AlYO3 [P3m1], at 6 GPa | PBEsol | (V − V$_0$)/V$_0$: -5.910 %
Pd$_2$Au$_3$Ag [C2/m], (001) in-plane biaxial strain of +0.5% | r²SCAN | longest Au–neighbour distance in the first coordination sphere: 2.929 Å | lattice strain perpendicular to the (001) planes: -0.507 %
InGaAsBi [Cm] | MACE-MPA-0 (machine-learned potential) | bulk modulus B: 41 GPa
Pr$_3$GaC [Pm$\bar{3}$m] | PBE+D4+U | near-Fermi-level density of states (DOS, window half-width ≈ 0.2 eV): 0.614 states/eV per atom | spin polarisation of the electronic states near the Fermi level: 3.52 % | largest local magnetic moment (spin contribution): 1.946 Bohr magnetons
FeCoPt [I4mm] | MACE-MPA-0 (machine-learned potential) | Voigt–Reuss–Hill shear modulus: 82.94 GPa | E$_{VRH}$: 218.1 GPa | C$_{11}$: 346.2 GPa | C$_{12}$: 77.46 GPa | C$_{13}$: 168.2 GPa | C$_{33}$: 249.2 GPa
NbTaS$_2$Se$_2$ [P3m1], (0001) in-plane biaxial strain of -3% | PBE+D3(BJ) | near-Fermi-level density of states (DOS, window half-width ≈ 0.2 eV): 0.836 states/eV per atom | E(ε) − E(0): 28.45 meV atom⁻¹ | direction-averaged in-plane stress σ$_{ip}$ (positive for tension): -7.593 GPa
delafossite AgTaN2 [R-3m], +2% biaxial strain in the (0001) plane | HSE06@PBE | computed lowest direct band-gap energy E$_{dir}$: 2.405 eV
VW [I4$_1$/amd], under biaxial strain of -4.5% in the (001) plane, other dimensions fixed | PBEsol | average nearest-neighbour interatomic distance: 2.575 Å | minimum distance from W to its nearest neighbors: 2.575 Å | longest W–neighbour distance in the first coordination sphere: 2.575 Å
Hf$_2$TiSe$_4$Te$_2$ [P3m1], lattice parameters set to Hf$_2$ZrSe$_4$Te$_2$ values | r2SCAN+D3(BJ) | average nearest-neighbour interatomic distance: 2.717 Å | average of the 6 shortest interatomic distances from the Ti site: 2.616 Å
Hf3TiN4 [R-3m], +3% biaxial strain in the (0001) plane | PBEsol | cell volume per atom: 11 Å3/atom
PdCo$_3$ [R$\bar{3}$m], (0001) in-plane biaxial strain of -1.5% | PBE | cell volume per atom: 12 Å3/atom
WTaS$_2$Se$_2$ [P3m1] | LDA | near-Fermi-level density of states (DOS, window half-width ≈ 0.2 eV): 0.438 states/eV per atom
TiSi3C4 [P3m1] | PBE | effective mass of electrons: 0.99 mₑ
MgSiO$_3$ [R32] | PBE | E$_{form}$: -2.6 eV/atom; vs expt.: MgSiO3 (enstatite, Pbca): formation enthalpy -1550 kJ/mol, or -3.2129 eV/atom (298 K)
GaB5N5P [Amm2] | PBE+D3(BJ) | effective mass of electrons: 0.48 mₑ
Ga2PAs [P3m1], P3m1 order with 17% unlike pairs | GFN1-xTB (tight binding) | relative energy vs. the P3m1 ordering with 33% heteroatomic pairs: 2.346 meV atom⁻¹
In4GaScN6 [Cm], on the lattice of In4GaAlN6 | PBEsol | effective mass of electrons: 0.17 mₑ
PbO, sheet, on the lattice of SnO | r²SCAN | average nearest-neighbour interatomic distance: 2.278 Å | z$_{max}$ − z$_{min}$ of the atomic positions: 2.546 Å | average of the 4 shortest interatomic distances from the Pb site: 2.278 Å
PbSbAsO$_6$ [P$\bar{3}$1c], (0001) in-plane biaxial strain of +2.4% | PBEsol (remark: doubtful) | E(ε) − E(0): 13.74 meV atom⁻¹
WVSe$_4$ [P$\bar{6}$m2], uniaxial strain ε = -1.5% along [1$\bar{1}$00] | PBE+D3(BJ) | cell volume per atom: 19 Å3/atom
tausonite (SrTiO$_3$) | PBEsol | wavenumber of the lowest-lying optical phonon at the Brillouin zone centre (negative if imaginary): -78.95 cm⁻¹ | mean electronic dielectric constant ε$_∞$: 6.322; vs expt.: electronic permittivity 5.1 (cubic perovskite, single crystal, ellipsometry)
Al$_4$PAs$_2$Sb [Pm] | r²SCAN (remark: doubtful: it includes the strain energy of another functional's geometry) | E$_{form}$: -0.5 eV/atom
Sc$_2$Fe$_2$Sn [P4/mbm] | PBE | a: 7.028 Å | lattice constant c: 3.631 Å
Cd$_2$AsI [P$\bar{6}$m2] | LDA | cell volume per atom: 26 Å3/atom
SnFeBa$_2$O$_6$ [P4/mmm, tetragonal] | MACE-MPA-0 (machine-learned potential) | bulk modulus B: 119 GPa
TiVSi$_4$ [P2/c], uniaxial strain ε = -2% along [100] | r²SCAN | longest Ti–neighbour distance in the first coordination sphere: 2.721 Å | average transverse strain: 0.515 %
LiAgH$_2$ [R$\bar{3}$m] | PBE+D3 | hole effective mass m$_h$* harmonically averaged over directions: 0.170 mₑ | Voigt–Reuss–Hill shear modulus: 17.21 GPa | E$_{VRH}$: 44.49 GPa | C$_{11}$: 64.51 GPa | C$_{12}$: 19.20 GPa
TaMo$_3$S$_8$ [P$\bar{6}$m2] | revTPSS | computed energy gap: 0.0 eV
CoNi$_3$ [I4/mmm], uniaxial strain ε = +2% along [001] | WC | near-Fermi-level density of states (DOS, window half-width ≈ 0.2 eV): 1.266 states/eV per atom | Fermi velocity averaged over the Fermi surface: 2.647 10⁵ m/s | spin polarisation of the electronic states near the Fermi level: -74.48 % | largest local magnetic moment (spin contribution): 1.684 Bohr magnetons; vs expt.: unstrained CoNi3 (alloy, Fm-3m): ordered moment 1.9 μB (for Co, neutron diffuse scattering)
I2O5 [P21/c] | PBEsol | effective mass of electrons: 0.77 mₑ
Ga$_3$NSb$_2$ [I$\bar{4}$m2] | PBEsol | near-Fermi-level density of states (DOS, window half-width ≈ 0.2 eV): 0.326 states/eV per atom
TaW$_2$Fe$_9$ [R$\bar{3}$m] | PBE | net spin moment: 0.5 μB/atom